Simulation summary

With r2SCAN+U, we obtain for YWO4 (C2) a critical temperature for antiferromagnetic order of 15 K, a MFA critical temperature T$_{c}$ of 31 K, a Θ$_{CW}$ of -31 K, a bandwidth of the spin-wave dispersion of 8.6 meV, a maximum magnon velocity v$_{max}$ of 5.7 km/s and a spin-wave velocity along the slowest direction of 1.2 km/s.
With r2SCAN+rVV10, we obtain for AgPS$_{3}$ (P4$_{2}$/mnm, No. 136) an average Bader charge of Ag of 0.45 e, an average Bader charge of P of 1.57 e and an average Bader charge of S of -0.67 e.
Calculations on scheelite-type BaWO4 (I41/a) with r²SCAN yield an average Bader charge of Ba of 1.69 e, an average Bader charge of W of 2.95 e and an average Bader charge of O of -1.16 e.
With r²SCAN, we obtain for Zr3PdAl3Si2 (P-62m) (remark: metallic, and in good metals electrons carry most of the heat) a κ$_{e}$ (Wiedemann–Franz, 300 K) of 5.8 W/(m·K), a B/G of 2.21, a longitudinal sound velocity of 6.33 km/s, a transverse acoustic velocity of 3.37 km/s, a Debye sound velocity v$_{D}$ of 3.76 km/s, a T$_{D}$ of 436 K and a κ$_{min}$ of 1.1 W/(m·K).
With r2SCAN+U, we obtain for NaMnF$_{4}$ (P2$_{1}$/c, No. 14) a valence band effective density of states N$_{v}$ at 300 K of 1.4e+20 per cm³, a separation of the two highest valence bands in the VBM spin channel of 0.92 eV and a ΔE to VB top of opposite spin of 2.16 eV.
With r2SCAN+rVV10, we obtain for C$_{24}$H$_{26}$N$_{8}$ (P$\bar{1}$, No. 2) a shortest C–H bond length of 1.08 Å and a shortest C–N bond length of 1.32 Å.
Calculations on Zr$_{6}$VGa$_{2}$ (P$\bar{6}$2m, No. 189) with r²SCAN yield an electron occupation of the 4d subshell per zirconium atom of 3.0, an occupied Zr 4d band center relative to the Fermi level of -1.44 eV, an electron occupation of the 3d subshell per vanadium atom of 3.9, an occupied V 3d band center relative to the Fermi level of -1.36 eV, an electron occupation of the 4s subshell per gallium atom of 1.2 and an occupied Ga 4s band center relative to the Fermi level of -6.45 eV.
With r²SCAN, we obtain for La$_{2}$Rh$_{5}$B$_{4}$ (Fmmm, No. 69) a mean atomic volume of 14 Å³/atom. As measured, it has a volume of 14.17 Å³/atom (diffraction).
Calculations on Co2Rh3Ir3 (Immm) with r²SCAN yield a ρλ figure of merit along the worst transport axis of 7.53 ×10⁻¹⁶ Ω m² and a current spin polarization of -11 %.
With r²SCAN, we obtain for CaScGaS$_{4}$ (Imma, No. 74) an electron effective mass along a of 0.24 m0, a c-axis electron effective mass of 0.28 m0 and a b-axis electron effective mass of 0.34 m0.
With HSE06, we obtain for K$_{2}$TlRhF$_{6}$ (Fm$\bar{3}$m, No. 225) a calculated VBM–CBM gap of 4.2 eV.
Calculations on SrBi(BO$_{3}$)$_{2}$ (C2/c, No. 15) with r²SCAN yield an electron occupation of the 2p subshell per oxygen atom of 5.0 and an occupied O 2p band center relative to the Fermi level of -3.68 eV.
With r²SCAN, we obtain for NbNiB3 (Cmcm) a small-sphere absorption in water over the 400–700 nm range of 13 μm²/μm³ and a small-sphere absorption in water over the 700–1350 nm range of 4.7 μm²/μm³.
Calculations on PdSi$_{4}$P$_{4}$ (P1, No. 1) with r²SCAN yield an ε$_{2}$^inter(3 eV) of 15 and an ε$_{2}$^inter(5 eV) of 14.
With r²SCAN, we obtain for SrIr$_{2}$GaGe (P4/nmm, No. 129) a L* (CIELAB colour) of 78, a redness (a*) of 3, a b* coordinate in CIELAB colour space of 2 and a C* value in CIELAB color space of 3.
With r²SCAN, we obtain for BaPd$_{6}$In$_{12}$ (R$\bar{3}$m, No. 166) a mean atomic volume of 22 Å³/atom.
With r²SCAN, we obtain for Ca$_{4}$NF$_{5}$ (Immm, No. 71) a shortest Ca–F bond length of 2.29 Å and a shortest Ca–N bond length of 2.38 Å.
With r²SCAN, we obtain for TiNiZn (Cmcm, No. 63) an ε$_{2}$^inter(0.5 eV) of 84, an ε$_{2}$^inter(0.75 eV) of 59, an ε$_{2}$^inter(1 eV) of 41, an ε$_{2}$^inter(1.25 eV) of 29, an ε$_{2}$^inter(1.5 eV) of 21 and an ε$_{2}$^inter(2 eV) of 24.
With r²SCAN, we obtain for Na$_{2}$BeGeSe$_{4}$ (I$\bar{4}$, No. 82) a mean atomic volume of 24 Å³/atom.
Calculations on SrRuSi (P4/nmm) with r²SCAN yield a real part of the dielectric function at 633 nm of 2.5 and an ε$_{2}$ at 633 nm of 7.2.
With r2SCAN + spin-orbit coupling, we obtain for Cd$_{3}$TeS$_{2}$ (Fdd2, No. 43) a spin splitting of the valence band of 0.00 meV, a coefficient α of the SOC-induced valence-band spin splitting of 0.09 eV Å and a spin splitting Δ$_{CB}$ of 0.00 meV.
Calculations on Y$_{6}$P$_{2}$TeSe$_{3}$ (C2/m, No. 12) with r²SCAN yield a small-sphere absorption in water over the 400–700 nm range of 19 μm²/μm³ and a small-sphere absorption in water over the 700–1350 nm range of 18 μm²/μm³.
With r²SCAN, we obtain for Zr$_{2}$PdPtGa$_{2}$ (P$\bar{6}$m2, No. 187) a magnitude of e²qQ/h at the Pd site of 170 MHz and a position of the highest-frequency peak in the palladium NQR spectrum of 51.1 MHz.
With r²SCAN, we obtain for SrCu$_{4}$Al$_{8}$ (I4/mmm, No. 139) an ε$_{2}$^inter(3 eV) of 18 and an ε$_{2}$^inter(5 eV) of 5.7.